According to GGA-PBEsol, BaCaNI in Pmm2 (at 2 GPa) has a density of states within about 0.2 eV of the Fermi level of 0.101 states/eV per atom.
At the GGA-PBEsol level, MgCNi3 in Pm-3m (-2.4% biaxial strain in the (001) plane, other dimensions held) shows a density of states within about 0.2 eV of the Fermi level of 0.832 states/eV per atom, an energy relative to the unstrained cell of 19.31 meV/atom and a mean in-plane stress, positive in tension of -12.80 GPa.
According to MS2, hexagonal Hf₂P in P6̄2m ((0001) biaxial strain, ε = +3%) has a density of states within about 0.2 eV of the Fermi level of 0.880 states/eV per atom.
According to r²SCAN, cubic Pt₃Fe in Pm3̄m (in the unit cell of Pt₃Sn) has a density of states within about 0.2 eV of the Fermi level of 0.767 states/eV per atom, a mean Fermi velocity of 3.823 10⁵ m/s, a spin polarisation near the Fermi level of -26.86 % and a largest spin moment on one atom of 3.607 μB. As measured, unstrained Pt3Fe (Pm-3m) has an ordered moment of 3.3 μB (for Fe, neutron diffraction).
According to LDA, tetragonal HfTi₂N₂O in I4mm (biaxially strained by -4.5% in the (001) plane, cell otherwise fixed) has a density of states within about 0.2 eV of the Fermi level of 0.371 states/eV per atom, an energy relative to the unstrained cell of 111.0 meV/atom and a mean in-plane stress, positive in tension of -44.05 GPa.
According to GGA-PBEsol, trigonal SnMoS₂Te₂ in P3m1 has a density of states within about 0.2 eV of the Fermi level of 0.571 states/eV per atom.
At the GGA-PBE level, Fe2CoMn in R3m (-1.5% biaxial strain in the (0001) plane) (remark: doubtful) shows a density of states within about 0.2 eV of the Fermi level of 1.481 states/eV per atom, a mean Fermi velocity of 2.531 10⁵ m/s, a spin polarisation near the Fermi level of -3.46 %, a largest spin moment on one atom of 1.939 μB, an energy relative to the unstrained cell of 8.431 meV/atom and a mean in-plane stress, positive in tension of -6.681 GPa.
According to LAK, rhombohedral CuMnTe₂ in R3̄m has a density of states within about 0.2 eV of the Fermi level of 0.270 states/eV per atom, a mean Fermi velocity of 8.137 10⁵ m/s, a spin polarisation near the Fermi level of 79.38 % and a largest spin moment on one atom of 4.173 μB.
According to GGA-PBE, trigonal TaNbC₂ in P3̄m1 has a density of states within about 0.2 eV of the Fermi level of 0.458 states/eV per atom, a mean Fermi velocity of 4.190 10⁵ m/s, a shear modulus (Hill average) of 165.5 GPa, a Young's modulus (Hill average) of 417.3 GPa, an elastic constant C11 of 503.8 GPa and an elastic constant C12 of 134.2 GPa.
At the GGA-PBE level, HfTi4C2N3 in Imm2 (+1% biaxial strain in the (001) plane) shows a density of states within about 0.2 eV of the Fermi level of 0.330 states/eV per atom, an energy relative to the unstrained cell of 3.550 meV/atom and a mean in-plane stress, positive in tension of 5.614 GPa.
According to PW91, tetragonal Ca₃Zr₃Sn₂C₂ in P4̄m2 ((100) biaxial strain, ε = -0.5%) has a density of states within about 0.2 eV of the Fermi level of 0.504 states/eV per atom.
According to GGA-PBE, Pb2GeSi5 in Cmm2 (+0.8% uniaxial strain along [001]) (remark: doubtful) has a density of states within about 0.2 eV of the Fermi level of 0.076 states/eV per atom.
At the GGA-PBE level, monoclinic Ir₂GeSi in P2₁ (biaxially strained by +1.5% in the (001) plane, cell otherwise fixed) (remark: doubtful) shows a density of states within about 0.2 eV of the Fermi level of 0.134 states/eV per atom.
At the RPBE level, orthorhombic FeNiB in Fmmm ((100) biaxial strain, ε = -1.5%) shows a density of states within about 0.2 eV of the Fermi level of 0.743 states/eV per atom, a spin polarisation near the Fermi level of -18.80 % and a largest spin moment on one atom of 1.811 μB.
At the r2SCAN+D3(BJ) level, trigonal HgSnSe₃ in P3m1 (ε_[112̄0] = +2.4%, uniaxial) shows a density of states within about 0.2 eV of the Fermi level of 0.447 states/eV per atom.
According to GGA-PBEsol, MnPtNi2 in Pmm2 (-2% biaxial strain in the (001) plane) has a density of states within about 0.2 eV of the Fermi level of 1.129 states/eV per atom, a mean Fermi velocity of 2.312 10⁵ m/s, a spin polarisation near the Fermi level of -0.05 %, a largest spin moment on one atom of 3.289 μB, an energy relative to the unstrained cell of 9.795 meV/atom and a mean in-plane stress, positive in tension of -6.443 GPa.
According to GGA-PBE, rhombohedral Sn₂Si₃Ge₅ in R3m ((112̄0) biaxial strain, ε = -1.5%) has a density of states within about 0.2 eV of the Fermi level of 0.060 states/eV per atom, an energy relative to the unstrained cell of 4.968 meV/atom and a mean in-plane stress, positive in tension of -2.035 GPa.
At the GGA-PBE level, a free-standing 2D crystal of Mg₂FeO₆ (remark: doubtful: the run may have ended in a false, metastable or unconverged electronic or spin state) shows a density of states within about 0.2 eV of the Fermi level of 1.382 states/eV per atom, a spin polarisation near the Fermi level of -4.06 % and a largest spin moment on one atom of 2.215 μB.
At the LAK level, CoBi in P63/mmc shows a density of states within about 0.2 eV of the Fermi level of 0.789 states/eV per atom and a mean Fermi velocity of 4.505 10⁵ m/s.
According to GGA-PBEsol, monoclinic TaNb₄N₅ in Cm (-3% strain along the [001] axis, no transverse cell relaxation) has a density of states within about 0.2 eV of the Fermi level of 0.116 states/eV per atom, an energy relative to the unstrained cell of 24.06 meV/atom and a uniaxial stress, positive in tension of -24.27 GPa.
At the rev-vdW-DF2 level, InB2P3 in Fmm2 (remark: doubtful) shows a density of states within about 0.2 eV of the Fermi level of 0.083 states/eV per atom.
At the PBE+D4 level, tetragonal SrIn₂Ag in P4/mmm shows a density of states within about 0.2 eV of the Fermi level of 0.363 states/eV per atom and a mean Fermi velocity of 6.922 10⁵ m/s.
At the LDA (VWN) level, NiCuAl in I4mm (-2% biaxial strain in the (100) plane) shows a density of states within about 0.2 eV of the Fermi level of 0.448 states/eV per atom and a mean Fermi velocity of 6.645 10⁵ m/s.
At the r²SCAN level, 1T-TiSe2 in P-3m1 shows a density of states within about 0.2 eV of the Fermi level of 0.242 states/eV per atom and a mean Fermi velocity of 3.955 10⁵ m/s.